DFT results

K2TeCl6 in Fm-3m, on the lattice of Tl2TeCl6
functional: LDA
Voigt–Reuss–Hill shear modulus: 10.79 GPa
Hill Young's modulus EH: 28.42 GPa
elastic modulus C11: 36.77 GPa
elastic modulus C12: 20.43 GPa
elastic modulus C44: 13.00 GPa

ZnHgSeTe in P3m1, on the lattice of CdHgSeTe
functional: GGA-PBE
remark: doubtful
Voigt–Reuss–Hill shear modulus: 11.59 GPa
Hill Young's modulus EH: 29.98 GPa
elastic modulus C11: 35.92 GPa
elastic modulus C12: 20.43 GPa
elastic modulus C13: 11.71 GPa
elastic modulus C33: 59.56 GPa

InAl3O6 in Cm
functional: SevenNet-l3i5+D3(BJ) (machine-learned potential)
Voigt–Reuss–Hill shear modulus: 74.05 GPa
Hill Young's modulus EH: 193.2 GPa
ν_VRH: 0.304
vL (polycrystal): 7.611 km/s
aggregate shear-wave velocity VS: 4.037 km/s
Debye temperature from elastic constants: 610.3 K

WS2 in Fd-3m
functional: PET-MAD-S 1.6 (machine-learned potential)
Voigt–Reuss–Hill shear modulus: 35.65 GPa
Hill Young's modulus EH: 94.43 GPa
elastic modulus C11: 130.2 GPa
elastic modulus C12: 69.32 GPa
elastic modulus C44: 39.63 GPa
ν_VRH: 0.324
measured: WS2 (P63/mmc): Young's modulus 302.4 GPa (monolayer)

Hg6S2SeTe3 in Cm
functional: Stillinger-Weber (force field)
Voigt–Reuss–Hill shear modulus: 16.74 GPa
Hill Young's modulus EH: 45.19 GPa

anatase TiO2
functional: SevenNet-0 (machine-learned potential)
Voigt–Reuss–Hill shear modulus: 48.99 GPa
Hill Young's modulus EH: 134.6 GPa
relative total energy (C2/m phase taken as zero): 8.01 meV atom⁻¹
measured: TiO2 (rutile, P42/mnm): shear modulus 112.4 GPa (298 K, isotropic average), Young's modulus 283 GPa (ceramic)

RhCo in P-6m2
functional: PET-OMat-S (machine-learned potential)
Voigt–Reuss–Hill shear modulus: 107.6 GPa
Hill Young's modulus EH: 257.5 GPa
elastic modulus C11: 300.8 GPa
elastic modulus C12: 64.36 GPa
elastic modulus C13: 57.20 GPa
elastic modulus C33: 312.9 GPa

ScIn2AlO6 in R3
functional: SevenNet-l3i5 (machine-learned potential)
Voigt–Reuss–Hill shear modulus: 72.02 GPa
Hill Young's modulus EH: 189.4 GPa
elastic modulus C11: 295.5 GPa
elastic modulus C12: 151.9 GPa
elastic modulus C13: 106.5 GPa
elastic modulus C33: 234.7 GPa

cassiterite (SnO2)
functional: r2SCAN+D3(BJ)-ATM
Voigt–Reuss–Hill shear modulus: 98.60 GPa
Hill Young's modulus EH: 255.9 GPa
elastic modulus C11: 257.4 GPa
elastic modulus C12: 179.8 GPa
elastic modulus C13: 154.7 GPa
measured: shear modulus 101.67 GPa (rutile, 298 K, Hill average from single-crystal constants, ultrasonic pulse), Young's modulus 263 GPa (298 K), C11 262 GPa (single crystal, ultrasonic pulse superposition), C12 177.2 GPa (cassiterite (rutile structure), 298 K), C13 155.5 GPa (cassiterite (rutile structure), 298 K)

RhNi2Fe3 in P3m1
functional: PET-OMat-S (machine-learned potential)
Voigt–Reuss–Hill shear modulus: 53.20 GPa
Hill Young's modulus EH: 145.2 GPa
elastic modulus C11: 313.5 GPa
elastic modulus C12: 141.4 GPa
elastic modulus C13: 89.37 GPa
elastic modulus C33: 344.6 GPa

3C-SiC in F-43m
functional: PBE+D3
Voigt–Reuss–Hill shear modulus: 195.0 GPa
Hill Young's modulus EH: 450.9 GPa
energy difference ΔE with respect to the wurtzite phase: -4.77 meV atom⁻¹
ν_VRH: 0.156
empirical Vickers hardness estimate: 29.45 GPa
measured: shear modulus 192 GPa (zinc blende (3C, beta), quoted earlier experiment), Young's modulus 480 GPa (β (3C), single crystal, whiskers, along whisker axis), Poisson's ratio 0.17 (β), Vickers hardness 2550 kgf/mm² (β, ceramic, 2 kgf load, hot pressed)

InGaPAs in I212121
functional: r²SCAN
Voigt–Reuss–Hill shear modulus: 40.45 GPa
Hill Young's modulus EH: 101.9 GPa
ν_VRH: 0.259
empirical Vickers hardness estimate: 6.109 GPa
vL (polycrystal): 4.989 km/s